Simulation summary

Task: estimate the TPSS result for L10 AuCu (space group P4/mmm) (ε_[110] = +1.6%, uniaxial).
Answer: volume 14.5 Å³ per atom
When unstrained AuCu (P4/mmm) is measured, the volume is 14.39 Å³/atom (diffraction).

Q: What does DFT (PBEsol) give for B11 TiAu (space group P4/nmm)?
A: The volume is 16.4 Å³ per atom.
As measured, TiAu (Pm-3m) has a volume of 17.23 Å³/atom (diffraction).